r2SCAN+rVV10 predicts that NaNbO3 in R3m has a magnetic moment of 0.00 Bohr magnetons per atom. r2SCAN gives Cs₅GeP₃ in P6̄2m a volume of 44.6 Å^3/atom. In experiments on Cs5GeP3 (Pnma), the volume is 37.21 Å³/atom (diffraction). the Wannier-Mott model (on r2SCAN's masses and permittivity) gives HgCl in R3m a Wannier-Mott exciton radius of 11.7 Å and an exciton binding energy in the hydrogenic Wannier model of 0.132 eV. r2SCAN predicts that AuSn3Sb6 in R-3m has a magnetic moment of 0.00 Bohr magnetons per atom. the Bethe-Salpeter equation (on r2SCAN's bands) predicts that ClCs₆FTe₂ in Fm3̄m has a lowest singlet exciton binding energy from the Bethe–Salpeter equation of 0.346 eV, an energy of the first bright exciton relative to the lowest singlet exciton of 0.000 meV, a total oscillator strength of the first bright excitonic transition of 2.05 per nm³ and a lowest bright exciton oscillator strength for optimally polarised light of 2.1 per nm³. r2SCAN predicts that BaHSeI in P63mc has a high-frequency dielectric constant ε∞ of 3.48. r2SCAN+rVV10 gives LiNO₂W in Cc a magnetic moment of 0.00 Bohr magnetons per atom. linear response in PBEsol predicts that IrSiSr in P2₁3 has an electron-phonon interaction constant λ of 2.13. HSE06 predicts that RbSbSr in P4/nmm has a theoretical energy band gap of 1.85 eV. r2SCAN predicts that CaNi2Zn2 in I4/mmm has a formation energy per atom of -0.18 eV per atom. r2SCAN+rVV10 gives Cl₆Eu₂Sn in Immm (remark: the magnetic order is undecided) a magnetic moment of 1.56 Bohr magnetons per atom. HSE06 gives CuScSe₃Sr in Cmcm a theoretical energy band gap of 1.55 eV.